Calculated properties

We ran PBEsol on ordered Sc0.5Al0.5N in P3m1, trigonal (-3.6% strain applied along the [11-20] axis) and found that its energy relative to the unstrained cell is 9.366 meV/atom and its uniaxial stress, positive in tension is -7.022 GPa.
We ran rSCAN on SrIn2Se4 in Cccm and found that its hole mass (harmonic mean over directions) is 0.703 m_e.
When RuAl2 in I4/mmm, tetragonal (ε = +2% along [100], all other strain components zero) is calculated with SevenNet-0 (machine-learned potential), the energy relative to the unstrained cell is 3.604 meV/atom and the uniaxial stress, positive in tension is 3.874 GPa.
We ran PBE on CoPd2Ni3 in Amm2 and found that its calculated band gap is 0.00 eV.
We ran rVV10 on marcasite-type RuSb2 in Pnnm (remark: doubtful: it includes the strain energy of another functional's geometry) and found that its formation energy is -0.14 eV per atom. In experiments on RuSb2 (Pnnm), the formation enthalpy is -50.39 kJ/mol, or -0.1741 eV/atom (powder, high-temperature direct synthesis calorimetry).
We ran PBEsol on ordered In0.5Ga0.5N in P3m1, trigonal ((0001) in-plane biaxial strain of -2%) and found that its lowest optical phonon at the zone centre (negative if imaginary) is 100.6 cm⁻¹.
We ran r2SCAN on CsBaBr3 in Pnma, orthorhombic and found that its hole mass (harmonic mean over directions) is 1.821 m_e.
We ran PBE on Cs2LiOs2O6 in R-3, rhombohedral and found that its volume is 26.9 Å³ per atom.
When L10 NiPt in P4/mmm (spins alternating (100) planes) is calculated with PBEsol, the volume is 12.7 Å³ per atom.
When LiFe2ZnAs2 in P4mm, tetragonal (ε = +2% along [001], all other strain components zero) is calculated with PBE, the density of states within about 0.2 eV of the Fermi level is 0.596 states/eV per atom, the energy relative to the unstrained cell is 3.167 meV/atom and the uniaxial stress, positive in tension is 3.265 GPa.
We ran PBE on MoFeB in Fmmm, orthorhombic ((001) plane strained biaxially by +3%, remaining dimensions unchanged) and found that its mean distance to the nearest neighbour is 2.323 Å, its shortest distance from Fe to its first shell of neighbours is 2.320 Å and its longest distance from Fe to its first shell of neighbours is 3.007 Å.
When PbRu2SnO6 in P4/mmm, tetragonal (pressure: 2 GPa) is calculated with PBEsol, the volume is 12.0 Å³ per atom.
We ran PET-OMat-S (machine-learned potential) on WSnS4 in P-6m2 (remark: doubtful: it includes the strain energy of another functional's geometry) and found that its formation energy is -0.33 eV per atom.
When Bi4Ti3O12 in C2/m, monoclinic ((001) in-plane biaxial strain of +1.6%) is calculated with LDA, the hole mass (harmonic mean over directions) is 1.734 m_e.
We ran PBE on Pb2SbTaO6 in P4/mmm, tetragonal and found that its formation energy is -1.61 eV per atom.
We ran AM05 on Li6CSe in R-3m, rhombohedral (remark: doubtful: the gap is so narrow that the bands may be inverted) and found that its hole mass (harmonic mean over directions) is 0.386 m_e.